Relaxed structures from a DFT study of Br on S's site in Sb2S3 (Pnma)

They can include metastable forms and reference structures, such as a clean host or a free molecule. Learned potentials proposed many of the starting structures, and made any amorphous part.

A periodic cell (BrS71Sb48, charge -1), relaxed in r2SCAN+rVV10:
120
Lattice="0 11.4668 -11.2231 0 -11.4668 -11.2231 -11.522 0 -11.2231" pbc="T T T"
S -11.497 -0.552 -29.882
Sb -11.356 3.201 -29.844
Sb -9.578 -1.194 -28.121
Br -11.427 1.335 -27.07
S -7.612 1.47 -26.931
S -7.673 -2.302 -26.321
S -9.606 -5.22 -25.564
Sb -9.458 2.58 -25.59
S -9.564 6.254 -25.586
S -9.648 0.495 -24.218
S -5.715 0.497 -24.202
Sb -9.604 -3.195 -24.051
Sb -5.749 -3.188 -24.033
S -7.722 3.355 -23.568
S -11.465 -7.991 -23.4
S -7.683 -4.299 -22.789
S -11.489 7.151 -22.803
S -7.661 7.178 -22.782
Sb -11.425 -10.313 -22.561
Sb -7.749 1.134 -22.469
Sb -3.833 1.169 -22.485
Sb -9.452 -6.868 -21.681
Sb -9.687 4.532 -21.686
Sb -5.771 4.602 -21.608
S -9.584 -1.466 -21.418
S -5.75 -1.485 -21.426
S -1.892 -1.494 -21.438
S -9.585 10 -21.421
S -5.768 2.277 -20.758
S -9.554 2.285 -20.676
S -1.913 2.336 -20.661
S -9.604 -9.076 -20.557
Sb -7.678 -2.588 -20.177
Sb -3.817 -2.583 -20.161
Sb -11.489 8.888 -20.161
Sb -11.506 -2.549 -20.112
Sb -7.669 8.901 -20.139
S -3.886 5.23 -19.973
S -7.644 -6.201 -19.873
S -3.796 -6.228 -19.887
S -11.461 5.233 -19.921
S -7.634 5.2 -19.909
S -7.665 -0.561 -18.657
S -3.814 -0.546 -18.673
S -11.507 -0.513 -18.634
Sb -3.816 3.122 -18.625
S -7.664 10.942 -18.628
Sb -7.626 -8.257 -18.422
Sb -7.767 3.086 -18.425
S -9.577 -3.459 -17.861
S -5.733 -3.452 -17.871
S -1.909 -3.462 -17.877
S -9.594 7.992 -17.864
S -5.762 8.035 -17.853
S -9.588 -7.188 -17.161
S -9.586 4.287 -17.169
S -5.743 4.3 -17.227
S -2.051 4.324 -17.245
S -5.701 -7.176 -17.11
S -1.879 -7.194 -17.148
Sb -5.723 -1.18 -16.884
Sb -1.901 -1.196 -16.902
Sb -9.518 -1.131 -16.871
Sb -5.735 10.295 -16.866
Sb -11.444 -4.557 -16.146
Sb -7.657 -4.567 -16.133
Sb -3.847 -4.573 -16.079
Sb -0.024 -4.574 -16.082
Sb -7.707 6.907 -16.102
Sb -3.826 6.91 -16.083
S -7.875 1.357 -16.024
S -3.893 1.38 -15.944
S -3.772 -10.058 -15.763
S -11.502 -2.318 -15.108
S -7.652 -2.287 -15.145
S -3.829 -2.283 -15.129
S -0.004 -2.301 -15.113
S -3.827 9.177 -15.092
Sb -5.422 3.098 -14.992
Sb -2.525 3.251 -14.96
Sb -9.555 2.519 -14.744
Sb -5.678 -8.932 -14.488
Sb -1.879 -8.929 -14.547
S -1.903 6.26 -14.367
S -5.748 -5.184 -14.333
S -1.924 -5.195 -14.319
S -5.763 6.262 -14.346
S -1.83 -10.955 -12.994
S -9.533 0.549 -13.027
S -5.732 0.618 -13.016
S -1.998 0.586 -12.997
Sb -9.581 -3.194 -12.826
Sb -5.747 -3.158 -12.791
Sb -1.916 -3.152 -12.791
Sb -1.896 8.273 -12.808
S -3.781 -8.051 -12.249
S -0.007 3.455 -12.185
S -7.674 3.511 -12.122
S -3.834 3.458 -12.058
S -0.003 -4.285 -11.557
S -3.823 7.161 -11.568
S -3.84 -4.277 -11.545
Sb -3.85 1.052 -11.36
Sb -0.19 1.137 -11.311
Sb -7.514 1.163 -11.336
Sb -1.814 -6.924 -10.55
Sb -1.958 4.535 -10.487
Sb -5.705 4.566 -10.426
S -5.754 -1.471 -10.159
S -1.912 -1.484 -10.155
S -5.784 2.341 -9.37
S -1.869 2.316 -9.403
Sb -3.832 -2.559 -8.88
S -0.053 -6.181 -8.702
S -3.822 -0.526 -7.384
Sb -0.021 3.174 -7.259
Sb -3.827 3.195 -7.209
S -1.895 -3.445 -6.644
Sb -1.864 -1.184 -5.643
S -0.021 1.399 -4.602

A periodic cell (BrS35Sb24, charge -1), relaxed in r2SCAN+rVV10 with forces of up to 0.13 eV/Å left:
60
Lattice="0 0 -11.2231 0 -11.4668 0 -11.522 0 0" pbc="T T T"
Sb -7.675 -10.626 -11.193
Sb -0.001 -10.24 -11.179
Sb -9.51 -6.916 -10.558
Sb -1.856 -6.801 -10.451
S -5.958 -1.253 -10.379
S -1.925 -1.217 -10.439
Sb -5.733 -6.837 -10.324
S -9.507 -1.274 -10.287
S -5.734 -9.166 -9.528
S -9.588 -9.129 -9.46
S -1.928 -9.091 -9.498
Sb -7.698 -2.481 -9.162
Sb -3.444 -2.705 -9.138
Sb -0.421 -2.676 -9.06
S -11.504 -6.171 -8.761
S -7.62 -6.251 -8.696
S -3.849 -6.223 -8.682
S -3.739 -0.65 -7.372
S -0.153 -0.672 -7.396
S -7.665 -0.552 -7.35
Sb -11.479 -8.213 -7.312
Sb -7.656 -8.292 -7.122
Sb -3.799 -8.287 -7.111
S -9.637 -3.562 -6.591
S -5.71 -3.542 -6.543
S -1.916 -3.592 -6.326
S -9.574 -7.14 -5.991
S -1.885 -7.14 -5.967
S -5.727 -7.143 -5.908
Sb -9.598 -1.286 -5.717
Sb -5.734 -1.239 -5.709
Sb -1.945 -1.22 -5.626
Sb -11.505 -4.617 -4.782
Sb -7.666 -4.574 -4.827
Sb -3.875 -4.605 -4.773
Br -0.047 -10.076 -4.632
S -7.686 -9.908 -4.5
S -3.862 -9.909 -4.515
S -7.7 -2.283 -3.895
S -11.461 -2.376 -3.734
S -3.892 -2.364 -3.722
Sb -5.785 -8.837 -3.257
Sb -2.085 -8.779 -3.104
Sb -9.379 -8.773 -2.962
S -1.912 -5.289 -3.022
S -9.528 -5.24 -3.003
S -5.817 -5.217 -2.998
S -9.623 -10.955 -1.774
S -5.75 -10.926 -1.805
S -1.887 -10.873 -1.779
Sb -1.891 -3.17 -1.709
Sb -9.575 -3.167 -1.567
Sb -5.782 -3.131 -1.568
S -7.742 -8.046 -1.134
S -3.775 -8.011 -1.124
S -11.5 -7.959 -0.975
S -0.003 -4.256 -0.305
S -3.803 -4.217 -0.296
S -7.665 -4.276 -0.211
Sb -3.873 -10.26 -0.033

A periodic cell (BrS35Sb24, charge +1), relaxed in HSE06:
60
Lattice="0 0 -11.2231 0 -11.4668 0 -11.522 0 0" pbc="T T T"
Sb -11.518 -10.274 -11.165
Sb -9.613 -6.898 -10.492
Sb -1.889 -6.899 -10.495
Sb -5.749 -6.814 -10.315
S -9.613 -1.444 -10.196
S -5.777 -1.428 -10.192
S -1.935 -1.444 -10.194
S -5.761 -9.152 -9.595
S -9.572 -9.136 -9.502
S -1.933 -9.133 -9.498
Sb -7.692 -2.508 -8.942
Sb -3.851 -2.506 -8.939
Sb -0.011 -2.52 -8.937
S -11.509 -6.226 -8.785
S -7.641 -6.266 -8.712
S -3.862 -6.268 -8.715
S -7.682 -0.553 -7.378
S -3.848 -0.551 -7.38
S -0.002 -0.568 -7.396
Sb -11.493 -8.222 -7.292
Sb -7.66 -8.267 -7.136
Sb -3.81 -8.275 -7.141
S -9.593 -3.471 -6.644
S -1.914 -3.473 -6.65
S -5.752 -3.444 -6.625
S -9.58 -7.159 -6.004
S -1.891 -7.169 -6.004
S -5.731 -7.175 -5.919
Sb -9.6 -1.235 -5.671
Sb -1.932 -1.237 -5.674
Sb -5.768 -1.21 -5.646
Sb -11.501 -4.573 -4.894
Sb -7.653 -4.56 -4.893
Sb -3.831 -4.561 -4.894
Br -0.021 -10.105 -4.604
S -7.683 -9.954 -4.504
S -3.858 -9.95 -4.507
S -11.518 -2.343 -3.912
S -7.677 -2.324 -3.91
S -3.833 -2.325 -3.909
Sb -5.771 -8.906 -3.298
S -9.578 -5.22 -3.159
S -5.745 -5.204 -3.155
S -1.912 -5.222 -3.159
Sb -9.418 -8.858 -3.035
Sb -2.116 -8.859 -3.045
S -5.758 -10.921 -1.764
S -9.627 -10.939 -1.732
S -1.894 -10.932 -1.731
Sb -9.579 -3.247 -1.627
Sb -5.738 -3.233 -1.628
Sb -1.899 -3.249 -1.632
S -7.747 -8.096 -1.112
S -3.774 -8.092 -1.097
S -11.514 -8.024 -0.954
S -11.496 -4.31 -0.362
S -7.654 -4.289 -0.351
S -3.819 -4.29 -0.352
Sb -7.653 -10.325 -0.025
Sb -3.865 -10.322 -0.023

A periodic cell (BrS35Sb24, net moment 1 μB), relaxed in HSE06:
60
Lattice="0 0 -11.2231 0 -11.4668 0 -11.522 0 0" pbc="T T T"
Sb -7.706 -10.276 -11.21
Sb -3.889 -10.264 -11.192
Sb -1.94 -6.896 -10.486
Sb -9.631 -6.892 -10.449
Sb -5.722 -6.849 -10.35
S -9.599 -1.466 -10.2
S -5.763 -1.458 -10.196
S -1.915 -1.459 -10.189
S -9.613 -9.133 -9.476
S -5.859 -9.121 -9.455
S -1.914 -9.118 -9.46
Sb -11.515 -2.559 -8.955
Sb -7.676 -2.541 -8.956
Sb -3.837 -2.539 -8.95
S -3.865 -6.25 -8.689
S -11.518 -6.215 -8.734
S -7.704 -6.234 -8.672
S -11.492 -0.607 -7.408
S -7.66 -0.572 -7.41
S -3.831 -0.581 -7.398
Sb -11.477 -8.207 -7.255
Sb -3.844 -8.276 -7.166
Sb -7.694 -8.229 -7.188
S -9.567 -3.521 -6.658
S -1.896 -3.48 -6.652
S -5.74 -3.466 -6.641
S -9.619 -7.158 -5.93
S -5.74 -7.197 -5.915
S -1.939 -7.208 -5.946
Sb -9.577 -1.259 -5.7
Sb -5.748 -1.23 -5.67
Sb -1.907 -1.247 -5.676
Sb -11.455 -4.581 -4.912
Sb -7.625 -4.575 -4.908
Sb -3.793 -4.592 -4.871
Br -11.264 -10.213 -4.706
S -3.895 -10.065 -4.592
S -7.655 -9.979 -4.476
S -11.501 -2.341 -3.936
S -7.638 -2.346 -3.912
S -3.812 -2.333 -3.921
Sb -5.714 -8.939 -3.324
Sb -2.213 -8.766 -3.3
S -9.564 -5.204 -3.163
S -1.89 -5.207 -3.152
Sb -9.427 -8.897 -3.086
S -5.716 -5.213 -3.147
S -9.635 -10.932 -1.708
S -5.74 -10.894 -1.709
S -2.023 -10.778 -1.741
Sb -9.562 -3.226 -1.633
Sb -5.728 -3.227 -1.64
Sb -1.883 -3.226 -1.637
S -7.741 -8.07 -1.07
S -0.026 -7.974 -0.967
S -3.897 -7.975 -0.844
S -11.482 -4.296 -0.38
S -7.649 -4.287 -0.372
S -3.801 -4.281 -0.361
Sb -0.112 -10.23 -0.022

A periodic cell (BrS35Sb24, charge -1), relaxed in HSE06 with forces of up to 0.13 eV/Å left:
60
Lattice="0 0 -11.2231 0 -11.4668 0 -11.522 0 0" pbc="T T T"
Sb -9.588 -6.953 -10.451
Sb -1.901 -6.976 -10.517
Sb -5.765 -6.942 -10.408
S -1.935 -1.561 -10.127
S -9.619 -1.508 -10.148
S -5.79 -1.538 -10.124
S -5.798 -9.165 -9.413
S -1.872 -9.128 -9.363
S -9.596 -9.093 -9.265
Sb -11.517 -2.591 -8.878
Sb -7.712 -2.6 -8.897
Sb -3.86 -2.614 -8.86
S -7.63 -6.258 -8.657
S -3.868 -6.264 -8.724
S -0.013 -6.204 -8.683
Sb -11.399 -8.256 -7.369
Sb -3.811 -8.315 -7.371
S -11.517 -0.601 -7.381
S -7.675 -0.6 -7.381
S -3.837 -0.611 -7.379
Sb -7.736 -8.317 -7.242
S -9.59 -3.464 -6.578
S -1.909 -3.471 -6.602
S -5.758 -3.444 -6.59
S -5.688 -7.162 -5.963
S -2.018 -7.151 -5.98
S -9.572 -7.2 -5.928
Sb -9.517 -1.168 -5.622
Sb -5.732 -1.199 -5.609
Sb -1.887 -1.228 -5.647
Sb -11.471 -4.549 -4.869
Sb -7.687 -4.549 -4.887
Sb -3.836 -4.57 -4.819
S -7.764 -10.118 -4.673
Br -11.5 -10.153 -4.571
S -3.866 -10.072 -4.615
S -7.668 -2.303 -3.897
S -3.842 -2.304 -3.875
S -0.005 -2.322 -3.872
Sb -5.427 -8.393 -3.762
Sb -2.542 -8.161 -3.685
Sb -9.406 -9.028 -3.357
S -9.58 -5.188 -3.128
S -5.766 -5.163 -3.112
S -1.906 -5.152 -3.113
S -9.586 -10.978 -1.76
S -5.713 -10.868 -1.723
S -1.934 -10.934 -1.717
Sb -9.581 -3.216 -1.583
Sb -5.739 -3.196 -1.547
Sb -1.895 -3.173 -1.534
S -7.749 -8.052 -0.924
S -11.492 -8.022 -0.889
S -3.807 -8.071 -0.841
S -11.494 -4.304 -0.347
S -7.666 -4.302 -0.332
S -3.823 -4.298 -0.328
Sb -3.817 -10.428 -0.113
Sb -0.094 -10.36 -0.148
Sb -7.545 -10.347 -0.101

A periodic cell (BrS35Sb24, charge +1), relaxed in DD-RSH-CAM with forces of up to 0.10 eV/Å left:
60
Lattice="0 0 -11.2231 0 -11.4668 0 -11.522 0 0" pbc="T T T"
Sb -11.517 -10.28 -11.161
Sb -9.611 -6.889 -10.495
Sb -1.891 -6.89 -10.498
Sb -5.75 -6.81 -10.32
S -9.612 -1.446 -10.203
S -5.777 -1.429 -10.2
S -1.939 -1.446 -10.202
S -5.761 -9.151 -9.589
S -9.569 -9.133 -9.5
S -1.935 -9.129 -9.497
Sb -7.69 -2.509 -8.949
Sb -3.854 -2.509 -8.944
Sb -0.013 -2.519 -8.945
S -11.509 -6.217 -8.782
S -7.644 -6.265 -8.709
S -3.861 -6.267 -8.712
S -7.682 -0.555 -7.381
S -0.003 -0.569 -7.401
S -3.848 -0.549 -7.384
Sb -11.491 -8.217 -7.294
Sb -7.66 -8.267 -7.128
Sb -3.808 -8.275 -7.133
S -9.593 -3.469 -6.642
S -1.915 -3.471 -6.649
S -5.752 -3.443 -6.623
S -9.582 -7.159 -5.995
S -1.888 -7.169 -5.998
S -5.729 -7.176 -5.911
Sb -9.6 -1.225 -5.668
Sb -1.934 -1.229 -5.672
Sb -5.767 -1.202 -5.645
Sb -11.501 -4.582 -4.893
Sb -7.651 -4.571 -4.893
Sb -3.833 -4.569 -4.893
Br -0.02 -10.104 -4.6
S -7.684 -9.956 -4.514
S -3.86 -9.95 -4.514
S -11.519 -2.346 -3.912
S -7.677 -2.328 -3.911
S -3.834 -2.328 -3.908
Sb -5.775 -8.908 -3.302
S -9.577 -5.224 -3.156
S -5.745 -5.209 -3.15
S -1.913 -5.227 -3.157
Sb -2.114 -8.86 -3.051
Sb -9.419 -8.859 -3.04
S -5.757 -10.923 -1.767
S -9.626 -10.94 -1.733
S -1.895 -10.931 -1.731
Sb -1.898 -3.252 -1.632
Sb -9.578 -3.249 -1.625
Sb -5.736 -3.234 -1.627
S -7.743 -8.091 -1.111
S -3.778 -8.089 -1.094
S -11.514 -8.029 -0.961
S -11.495 -4.308 -0.358
S -7.653 -4.287 -0.346
S -3.818 -4.287 -0.347
Sb -7.652 -10.326 -0.025
Sb -3.866 -10.325 -0.02

A periodic cell (BrS35Sb24, net moment 1 μB), relaxed in DD-RSH-CAM:
60
Lattice="0 0 -11.2231 0 -11.4668 0 -11.522 0 0" pbc="T T T"
Sb -7.705 -10.277 -11.209
Sb -3.889 -10.267 -11.192
Sb -9.63 -6.89 -10.452
Sb -1.939 -6.893 -10.487
Sb -5.72 -6.846 -10.353
S -9.599 -1.465 -10.205
S -5.765 -1.455 -10.201
S -1.915 -1.457 -10.193
S -9.613 -9.134 -9.475
S -5.854 -9.123 -9.455
S -1.915 -9.12 -9.46
Sb -11.516 -2.561 -8.957
Sb -7.676 -2.544 -8.957
Sb -3.838 -2.542 -8.953
S -11.519 -6.212 -8.733
S -7.7 -6.234 -8.672
S -3.863 -6.247 -8.686
S -11.494 -0.605 -7.409
S -7.66 -0.57 -7.412
S -3.832 -0.58 -7.4
Sb -11.476 -8.207 -7.256
Sb -3.842 -8.28 -7.163
Sb -7.692 -8.232 -7.186
S -9.567 -3.52 -6.657
S -1.895 -3.485 -6.654
S -5.74 -3.468 -6.641
S -9.62 -7.156 -5.929
S -5.737 -7.196 -5.911
S -1.94 -7.21 -5.936
Sb -9.578 -1.254 -5.698
Sb -5.748 -1.228 -5.668
Sb -1.909 -1.248 -5.676
Sb -11.455 -4.583 -4.912
Sb -7.625 -4.576 -4.908
Sb -3.794 -4.597 -4.872
Br -11.288 -10.209 -4.698
S -3.889 -10.067 -4.59
S -7.661 -9.98 -4.482
S -11.501 -2.339 -3.935
S -7.638 -2.343 -3.912
S -3.812 -2.334 -3.919
Sb -5.716 -8.937 -3.328
Sb -2.212 -8.761 -3.293
S -9.563 -5.205 -3.162
Sb -9.43 -8.893 -3.085
S -5.717 -5.216 -3.145
S -1.89 -5.21 -3.15
S -9.635 -10.934 -1.709
S -5.741 -10.898 -1.712
S -2.02 -10.783 -1.744
Sb -9.561 -3.223 -1.631
Sb -5.727 -3.224 -1.64
Sb -1.882 -3.224 -1.636
S -7.74 -8.067 -1.073
S -0.024 -7.973 -0.969
S -3.892 -7.977 -0.859
S -11.481 -4.298 -0.377
S -7.648 -4.288 -0.368
S -3.8 -4.281 -0.357
Sb -0.11 -10.233 -0.019

A periodic cell (BrS35Sb24, charge -1), relaxed in DD-RSH-CAM:
60
Lattice="0 0 -11.2231 0 -11.4668 0 -11.522 0 0" pbc="T T T"
Sb -1.901 -6.973 -10.517
Sb -9.588 -6.95 -10.453
Sb -5.765 -6.94 -10.411
S -9.62 -1.504 -10.152
S -1.937 -1.557 -10.131
S -5.791 -1.535 -10.129
S -5.797 -9.167 -9.412
S -1.871 -9.13 -9.363
S -9.596 -9.094 -9.267
Sb -11.518 -2.594 -8.879
Sb -7.713 -2.603 -8.899
Sb -3.861 -2.618 -8.863
S -7.631 -6.258 -8.657
S -3.867 -6.263 -8.723
S -0.013 -6.203 -8.683
Sb -11.401 -8.258 -7.369
Sb -3.811 -8.319 -7.369
S -11.518 -0.599 -7.383
S -7.674 -0.598 -7.383
S -3.837 -0.611 -7.381
Sb -7.735 -8.321 -7.242
S -9.589 -3.466 -6.58
S -1.908 -3.474 -6.604
S -5.758 -3.447 -6.592
S -5.688 -7.159 -5.963
S -2.015 -7.148 -5.98
S -9.572 -7.201 -5.924
Sb -9.517 -1.166 -5.622
Sb -5.732 -1.198 -5.608
Sb -1.889 -1.227 -5.646
Sb -11.47 -4.55 -4.87
Sb -7.687 -4.551 -4.886
Sb -3.836 -4.573 -4.82
S -7.76 -10.118 -4.674
Br -11.506 -10.155 -4.568
S -3.867 -10.074 -4.614
S -7.667 -2.3 -3.897
S -3.842 -2.303 -3.873
S -0.006 -2.319 -3.871
Sb -5.433 -8.394 -3.758
Sb -2.539 -8.161 -3.68
Sb -9.407 -9.024 -3.357
S -9.58 -5.19 -3.126
S -5.766 -5.166 -3.11
S -1.904 -5.154 -3.111
S -9.585 -10.982 -1.762
S -5.713 -10.869 -1.726
S -1.935 -10.935 -1.719
Sb -9.58 -3.212 -1.581
Sb -5.739 -3.192 -1.546
Sb -1.894 -3.168 -1.532
S -11.492 -8.021 -0.892
S -7.748 -8.05 -0.927
S -3.807 -8.07 -0.84
S -11.493 -4.307 -0.343
S -7.666 -4.304 -0.329
S -3.822 -4.3 -0.325
Sb -3.818 -10.428 -0.109
Sb -0.092 -10.36 -0.146
Sb -7.548 -10.347 -0.1
